[r2SCAN+rVV10] LiZnBe2AlS5 (Cmc21): ΔHf = -1.24 eV per atom
[r2SCAN meta-GGA] Fe2GaTe (P-62m): ΔHf = 0.14 eV per atom
[r2SCAN meta-GGA] double perovskite Sr2YTaO6 (remark: without LO-TO splitting): highest optical phonon frequency at Γ = 800 cm^-1
[r2SCAN meta-GGA] Zr6C5As2 (P-3m1): net magnetic moment μ = 0.00 Bohr magnetons per atom
[r2SCAN meta-GGA] NiPd3(110) slab (P4/nmm): electron work function = 4.99 eV
[r2SCAN meta-GGA] CuScW2O8 (C2/c): bulk modulus = 138 GPa
[r2SCAN+rVV10] Al2SnS4 (P43212): degree of flatness of the equilibrium particle shape = 1, Wulff shape sphericity Ψ = 0.82, E_f of a 5 nm nanoparticle = -0.930 eV per atom
[r2SCAN+rVV10] K3InSb2 (P21/c): net magnetic moment μ = 0.00 Bohr magnetons per atom
[r2SCAN+rVV10] ordered In0.125Ga0.875As (F-43m): calculated E_gap = 0.74 eV
[r2SCAN meta-GGA] Li6O(AsO4)Cl(211) slab (F-43m): surface energy σ = 0.74 J/m2
[r2SCAN+U] perovskite PrVO3 (remark: 4f levels left out): calculated smallest direct gap = 1.37 eV
[the study of a defect (r2SCAN, against HSE06's band edges)] Zn2GaVN4 (Pbca), substitutional C impurity at the N site (C_{N}): ΔHf of the defect at EF = E_VBM + Eg/2 in its most favorable growth limit = 2.39 eV
[HSE06 hybrid DFT] Rb4CrSe4 (P42/nmc): calculated smallest direct gap = 1.99 eV, calculated SOC-corrected band gap = 1.87 eV
[r2SCAN meta-GGA] La23PdO24(O2)12(021) slab (Pm) (remark: may be polar): surface energy σ = 0.79 J/m2
[r2SCAN meta-GGA] Sc4TiN4 (I4/m): ΔHf = -1.88 eV per atom
[r2SCAN+rVV10] TiSe5 (Cmcm): bulk modulus = 32 GPa
[DD-r2SCANH with spin-orbit coupling] YCuTe2 (P-3m1): calculated E_gap = 1.41 eV [experimental value: YCuTe2 (low-temperature trigonal, P-3m1): band gap 0.6 eV (ceramic)]
[r2SCAN+rVV10] NdNiB (P4/nmm): shear modulus = 43 GPa, Young's modulus = 107 GPa
[HSE06 hybrid DFT] CsBe4P3 (P4/mmm): calculated E_gap = 1.45 eV
[r2SCAN meta-GGA] CsLi4Mg2V3Si12O36 (C2): shear modulus = 26 GPa, Young's modulus = 66 GPa
[r2SCAN meta-GGA] Fe4Ga2B (I4/mcm): Wulff-shape surface energy Σγ_hkl A_hkl/ΣA_hkl = 1.79 J/m2, area fraction of the dominant facet family in the Wulff shape = 37 %, degree of flatness of the equilibrium particle shape = 1, elongation of the Wulff polyhedron = 1.16, Wulff shape sphericity Ψ = 0.94, E_f of a 5 nm nanoparticle = 0.018 eV per atom
[r2SCAN meta-GGA] CoNi2(013) slab (Immm): electron work function = 4.94 eV
[r2SCAN meta-GGA] NbWC (P4/nmm): calculated E_gap = 0.00 eV
[r2SCAN meta-GGA] Na12Nb4O15(O2) (Cm), (010)-oriented surface: surface energy σ = 0.89 J/m2